DFT results

DFT-HSE06 run on ordered Ge0.3Si0.7 (R3m), ε_biax = +0.75% in the (0001) plane finished: a = 3.924 Å, unit-cell parameter c = 47.53 Å, density = 3.258 g cm⁻³, mean distance to the closest neighbouring atom = 2.372 Å, minimum first-shell distance around Si = 2.348 Å, longest Si bond length in the first coordination shell = 2.409 Å
DFT-r2SCAN run on KRbLaBiSe4 (P2/m) finished: a = 7.588 Å, b lattice parameter = 4.384 Å, unit-cell parameter c = 8.228 Å, density = 5.027 g cm⁻³, mean distance to the closest neighbouring atom = 3.100 Å, cell angle beta (conventional cell) = 107.9 deg
DFT-r2SCAN run on Li6S2Se (I4/mmm), -0.75% biaxial strain in the (001) plane finished: a = 4.060 Å, unit-cell parameter c = 17.45 Å, density = 2.132 g cm⁻³, mean distance to the closest neighbouring atom = 2.484 Å, minimum first-shell distance around S = 2.476 Å, longest S bond length in the first coordination shell = 2.479 Å
r2SCAN+D3(BJ) run on GaCl2Br (C2/m), at 4.5 GPa finished: a = 11.12 Å, b lattice parameter = 6.402 Å, unit-cell parameter c = 6.658 Å, density = 3.751 g cm⁻³, mean distance to the closest neighbouring atom = 2.179 Å, minimum first-shell distance around Br = 2.251 Å
DFT-r2SCAN run on ScNi5 (F-43m), ε_biax = +1.6% in the (111) plane finished: a = 6.655 Å, density = 7.630 g cm⁻³, mean distance to the closest neighbouring atom = 2.451 Å, minimum first-shell distance around Sc = 2.741 Å, longest Sc bond length in the first coordination shell = 2.898 Å, strain perpendicular to the (111) plane = -1.215 %
DFT-r2SCAN run on ordered In0.25Ga0.5Al0.25P (P-4m2), ε_biax = -0.5% in the (001) plane finished: a = 3.911 Å, unit-cell parameter c = 11.23 Å, density = 3.916 g cm⁻³, mean distance to the closest neighbouring atom = 2.388 Å, minimum first-shell distance around P = 2.367 Å, longest P bond length in the first coordination shell = 2.516 Å
DFT-PBEsol run on YScIn2N4 (R3m), -2% uniaxial strain parallel to [0001] finished: a = 3.328 Å, unit-cell parameter c = 31.28 Å, density = 6.964 g cm⁻³, mean distance to the closest neighbouring atom = 2.302 Å, minimum first-shell distance around Sc = 2.243 Å, longest Sc bond length in the first coordination shell = 2.303 Å
DFT-r2SCAN run on Sc2InN3 (P-3m1), +0.5% uniaxial strain parallel to [0001] finished: a = 3.237 Å, unit-cell parameter c = 7.878 Å, density = 5.733 g cm⁻³, mean distance to the closest neighbouring atom = 2.268 Å, minimum first-shell distance around In = 2.321 Å, longest In bond length in the first coordination shell = 2.321 Å
DFT-HSE06 run on c-Zr3N4 (I-43d) finished: a = 6.737 Å, density = 7.163 g cm⁻³, mean distance to the closest neighbouring atom = 2.211 Å, minimum first-shell distance around N = 2.211 Å, longest N bond length in the first coordination shell = 2.633 Å [experiment: a = 6.74 Å (diffraction), density 7.15 g/cm³ (cubic (c-Zr3N4))]
DFT-r2SCAN run on ordered W0.5Mo0.5SiC2 (P3m1), -1% uniaxial strain parallel to [0001] finished: a = 3.110 Å, unit-cell parameter c = 10.92 Å, density = 6.970 g cm⁻³, mean distance to the closest neighbouring atom = 1.916 Å, minimum first-shell distance around C = 1.871 Å, longest C bond length in the first coordination shell = 2.105 Å
DFT-r2SCAN run on AgHg2InSe4 (I-42m) finished: a = 6.168 Å, unit-cell parameter c = 12.12 Å, density = 6.771 g cm⁻³, mean distance to the closest neighbouring atom = 2.634 Å, Se–neighbour distance averaged over the 4 closest atoms = 2.655 Å
DFT-PBEsol run on ordered Ta0.5Nb0.5N (P31m) finished: a = 5.186 Å, unit-cell parameter c = 5.789 Å, density = 11.15 g cm⁻³, mean distance to the closest neighbouring atom = 2.074 Å
DFT-PBEsol run on Fe3Co4Ge2 (P-3m1) finished: a = 3.972 Å, unit-cell parameter c = 7.376 Å, density = 9.038 g cm⁻³, mean distance to the closest neighbouring atom = 2.425 Å
DFT-r2SCAN run on Ni5Si (Cmmm) finished: a = 3.498 Å, b lattice parameter = 10.31 Å, unit-cell parameter c = 3.477 Å, density = 8.516 g cm⁻³, mean distance to the closest neighbouring atom = 2.426 Å, Si–neighbour distance averaged over the 12 closest atoms = 2.443 Å
DFT-r2SCAN run on zircon-type lutetium phosphate, +3% uniaxial strain parallel to [001] finished: a = 6.732 Å, unit-cell parameter c = 6.133 Å, density = 6.450 g cm⁻³, mean distance to the closest neighbouring atom = 1.661 Å, minimum first-shell distance around Lu = 2.241 Å, longest Lu bond length in the first coordination shell = 2.405 Å [experiment: unstrained LuPO4 (I41/amd): density 6.5 g/cm³ (single crystal, Ce-activated); unstrained LuPO4 (xenotime, I41/amd): a = 6.783, c = 5.947 Å]
DFT-r2SCAN run on YGaH6 (R-3m) finished: a = 4.290 Å, unit-cell parameter c = 12.87 Å, density = 4.001 g cm⁻³, mean distance to the closest neighbouring atom = 1.797 Å
DFT-r2SCAN run on Na2LiTlI4 (Cmmm), ε_biax = +0.5% in the (010) plane finished: a = 9.389 Å, b lattice parameter = 13.01 Å, unit-cell parameter c = 4.565 Å, density = 4.556 g cm⁻³, mean distance to the closest neighbouring atom = 3.166 Å, minimum first-shell distance around Tl = 3.447 Å
DFT-r2SCAN run on ordered In0.25Ga0.75N (Amm2), ε_biax = +2% in the (001) plane finished: a = 3.335 Å, b lattice parameter = 6.689 Å, unit-cell parameter c = 9.075 Å, density = 6.235 g cm⁻³, mean distance to the closest neighbouring atom = 1.982 Å, minimum first-shell distance around In = 2.102 Å
HSE06+D3 run on γ-gallium selenide (R3m), +1.6% uniaxial strain parallel to [1-100] finished: a = 3.802 Å, unit-cell parameter c = 24.45 Å, density = 4.886 g cm⁻³, mean distance to the closest neighbouring atom = 2.456 Å, minimum first-shell distance around Ga = 2.450 Å, longest Ga bond length in the first coordination shell = 2.473 Å [experiment: unstrained GaSe (3-layer polytype, R3m): a = 3.75, c = 24 Å; unstrained GaSe (phase not stated): density 5.03 g/cm³ (298 K)]
r2SCAN+D3(BJ) run on HfSnSe2Te2 (C2/m) finished: a = 6.748 Å, b lattice parameter = 3.892 Å, unit-cell parameter c = 12.96 Å, density = 6.931 g cm⁻³, mean distance to the closest neighbouring atom = 2.800 Å, Hf–neighbour distance averaged over the 6 closest atoms = 2.868 Å
DFT-r2SCAN run on PdAu3Zn4 (P4/mmm) finished: a = 3.105 Å, unit-cell parameter c = 12.62 Å, density = 13.09 g cm⁻³, mean distance to the closest neighbouring atom = 2.691 Å
DFT-r2SCAN run on Hf5Al2 (C2/m), under 6 GPa finished: a = 9.866 Å, b lattice parameter = 4.015 Å, unit-cell parameter c = 6.841 Å, density = 11.68 g cm⁻³, mean distance to the closest neighbouring atom = 2.935 Å, avg. NN distance at the Hf site (12 neighbors) = 3.013 Å
DFT-r2SCAN run on Mg4ZnO5 (Immm) finished: a = 2.980 Å, b lattice parameter = 4.210 Å, unit-cell parameter c = 14.89 Å, density = 4.311 g cm⁻³, mean distance to the closest neighbouring atom = 2.096 Å, minimum first-shell distance around O = 2.085 Å
DFT-r2SCAN run on InGeTe2 (R-3m), -1% uniaxial strain parallel to [1-100] finished: a = 4.279 Å, unit-cell parameter c = 21.24 Å, density = 6.506 g cm⁻³, mean distance to the closest neighbouring atom = 3.016 Å, minimum first-shell distance around Te = 2.993 Å, longest Te bond length in the first coordination shell = 3.100 Å
DFT-HSE06 run on ordered Mg0.8Zn0.2Se (R3m), +1.5% uniaxial strain parallel to [1-100] finished: a = 4.211 Å, unit-cell parameter c = 51.04 Å, density = 3.581 g cm⁻³, mean distance to the closest neighbouring atom = 2.545 Å, minimum first-shell distance around Mg = 2.563 Å, longest Mg bond length in the first coordination shell = 2.583 Å
DFT-r2SCAN run on Sc6O (P-31m) finished: a = 5.703 Å, unit-cell parameter c = 5.218 Å, density = 3.228 g cm⁻³, mean distance to the closest neighbouring atom = 2.241 Å, minimum first-shell distance around Sc = 2.241 Å, longest Sc bond length in the first coordination shell = 2.241 Å
DFT-r2SCAN run on Ag3Al5 (P2/m) finished: a = 6.680 Å, b lattice parameter = 2.986 Å, unit-cell parameter c = 6.915 Å, density = 5.804 g cm⁻³, mean distance to the closest neighbouring atom = 2.734 Å, cell angle beta (conventional cell) = 108.0 deg
DFT-r2SCAN run on HfTaNi4Si4 (Cmmm), under 5 GPa finished: a = 5.102 Å, b lattice parameter = 9.741 Å, unit-cell parameter c = 5.099 Å, density = 9.259 g cm⁻³, mean distance to the closest neighbouring atom = 2.335 Å, minimum first-shell distance around Ta = 2.791 Å
DFT-HSE06 run on SrCuSeF (P4/nmm), -2% uniaxial strain parallel to [110] finished: a = 4.045 Å, unit-cell parameter c = 8.959 Å, density = 5.646 g cm⁻³, mean distance to the closest neighbouring atom = 2.502 Å, minimum first-shell distance around F = 2.477 Å, longest F bond length in the first coordination shell = 2.477 Å [experiment: unstrained SrCuSeF (P4/nmm): a = 4.063, c = 8.842 Å (diffraction)]
DFT-r2SCAN run on NaCl-type calcium selenide finished: a = 5.935 Å, density = 3.783 g cm⁻³, mean distance to the closest neighbouring atom = 2.967 Å, Ca–neighbour distance averaged over the 6 closest atoms = 2.967 Å [experiment: a = 5.916 Å (X-ray diffraction), density 3.82 g/cm³]
DFT-r2SCAN run on ordered NbAs0.5P0.5 (Cm) finished: a = 12.09 Å, b lattice parameter = 3.394 Å, unit-cell parameter c = 6.808 Å, density = 7.220 g cm⁻³, mean distance to the closest neighbouring atom = 2.559 Å, cell angle beta (conventional cell) = 106.2 deg
DFT-r2SCAN run on NiAs-type SnCu, ε_biax = +2% in the (0001) plane finished: a = 4.221 Å, unit-cell parameter c = 4.952 Å, density = 7.921 g cm⁻³, mean distance to the closest neighbouring atom = 2.605 Å, minimum first-shell distance around Sn = 2.734 Å, longest Sn bond length in the first coordination shell = 2.734 Å [experiment: unstrained SnCu (NiAs type, P63/mmc): a = 4.198, c = 5.096 Å (298 K)]